Within RPBE, B2 ScCu (space group No. 221) is found to have an atomic volume of 18 A^3/atom. In the lab, it shows a volume of 17.26 Å³/atom (diffraction).

CoCu (space group No. 187) was studied in DFT (PBE), where its atomic volume equals 12 A^3/atom.

ScInGaN₃ (space group No. 44) (-1.2% (001) biaxial strain) was studied in PET-OMat-S (machine-learned potential), where its atomic volume equals 14 A^3/atom.

Within SevenNet-0 (machine-learned potential), ZnSnN₂ (space group No. 160) (P = 6 GPa) is found to have an atomic volume of 13 A^3/atom.